Simulation summary

According to DFT-r2SCAN, MgGeO₃ (R3) has a V/N of 9.5 A^3/atom. Measurements on MgGeO3 (C2/c) find a volume of 10.88 Å³/atom (293 K, diffraction).
At the DFT (LDA) level, pyrite PtN₂ (+1.6% biaxial strain in the (001) plane) shows a hole conductivity effective mass (directional harmonic mean) of 0.232 mₑ, an E_strain of 12.42 meV/atom and a mean in-plane normal stress in the tension-positive convention of 13.21 GPa.
At the DFT-HSE06 level, TaIr₃Mg₂ (P4/mmm) (at 5 GPa) shows a density of states within about 0.2 eV of the Fermi energy of 0.249 states/eV per atom, a C11 of 247.7 GPa, a C12 of 279.6 GPa, a C13 of 130.2 GPa, a C33 of 332.5 GPa and a C44 of 110.7 GPa.
At the DFT (LDA) level, MnPt₄Pd₃ (I4/mmm) shows a density of states within about 0.2 eV of the Fermi energy of 1.293 states/eV per atom, an electron spin polarization in an energy window around E_F of 16.66 % and a maximum local spin moment of 3.532 μB.
According to WC, BaLiSeF (P4/nmm) has a heat of formation of -2.47 eV per atom.
At the r²SCAN+rVV10 level, Pb₂SeS (P4/mmm) (+1.5% shear strain between [001] and [110]) shows an E_strain of 0.360 meV/atom and a shearing stress (τ) of 0.278 GPa.
At the DFT-r2SCAN level, Ti₃PtSi₄ (Pm) (-1.5% uniaxial strain along [001]) shows a density of states within about 0.2 eV of the Fermi energy of 0.568 states/eV per atom, an E_strain of 1.023 meV/atom and a uniaxial stress (tension positive) of -1.296 GPa.
At the DFT-HSE06 level, CsNaCd₂Sb₂ (P3̄m1) (+1.5% uniaxial strain along [1-100]) (remark: doubtful) shows a calculated E_g^dir of 0.334 eV.
According to DFT-HSE06, NaInSe₂ (I4̄2d) (on the lattice of NaInS2) has a calculated E_g^dir of 2.758 eV and a hole conductivity effective mass (directional harmonic mean) of 0.529 mₑ.
According to HSE06+D3, C₂N₂Te (Cmce) (at 1.5 GPa) has a largest Te–ligand distance in the first coordination shell of 2.080 Å and a dilatation ΔV/V of -11.52 %.
According to DFT-HSE06, NiPbH₆ (R3̄m) (+1.2% biaxial strain in the (10-10) plane) has a V/N of 9.3 A^3/atom.
According to PET-MAD-S 1.6 (machine-learned potential), ThSi2-type YSi2 (I41/amd) has a heat of formation of -0.57 eV per atom.
At the DFT-PBEsol level, LiHfCoGe (F4̄3m) (remark: without LO-TO splitting) shows an ω_max(Γ) of 462 1/cm.
At the r²SCAN+rVV10 level, Mo3WSe12 (Cm) shows a V/N of 27.2 A^3/atom.
According to HSEsol, 4H-Ge (P63/mmc) (+3% uniaxial strain along [0001]) has a calculated E_g^dir of 0.327 eV.
According to DFT-r2SCAN, CrPdAu₆ (C2/m) has a heat of formation of -0.09 eV per atom.
At the r²SCAN+rVV10 level, MnPt₂Se₆ (C2/m) (spins alternating (110) planes) shows a density of 7.628 g/cm³ and a mean nearest-neighbour distance of 2.500 Å.
According to DFT-r2SCAN, RaPb₂P₂ (P3̄m1) has a V/N of 32.4 A^3/atom.
According to HLE16, C6Cl4O2 (P21/c) (remark: doubtful) has a hole conductivity effective mass (directional harmonic mean) of 4.353 mₑ.
According to PET-OMat-S (machine-learned potential), NaLiCoS₂ (Cm) has a polycrystalline shear modulus in the Voigt-Reuss-Hill approximation of 24.56 GPa, a Hill-averaged Young's modulus of 60.98 GPa, a max. Γ phonon freq. (computed cell) of 452.8 1/cm, a Poisson's ratio (Voigt–Reuss–Hill average) of 0.241, a longitudinal acoustic velocity (polycrystalline average) of 5.021 km s⁻¹ and a polycrystalline shear wave velocity of 2.932 km s⁻¹.
At the DFT (LDA) level, Pd₂NiSiGe₂ (P4̄m2) (remark: doubtful: it includes the strain energy of another functional's geometry) shows a heat of formation of -0.35 eV per atom.
At the MACE-MPA-0 (machine-learned potential) level, MgTi3Fe8 (R3m) shows a C44 of 68.33 GPa, a Poisson's ratio (Voigt–Reuss–Hill average) of 0.289, a longitudinal acoustic velocity (polycrystalline average) of 6.247 km s⁻¹, a polycrystalline shear wave velocity of 3.404 km s⁻¹ and an elastic-constant Debye temperature T_D of 479.2 K.
At the rev-vdW-DF2 level, TeAsBr (P3m1) shows a lowest optical-branch frequency at the BZ center (negative for an imaginary mode) of 78.02 1/cm.
According to DFT-r2SCAN, V₄Si₂CN (P3̄m1) has a calculated band gap of 0.00 eV.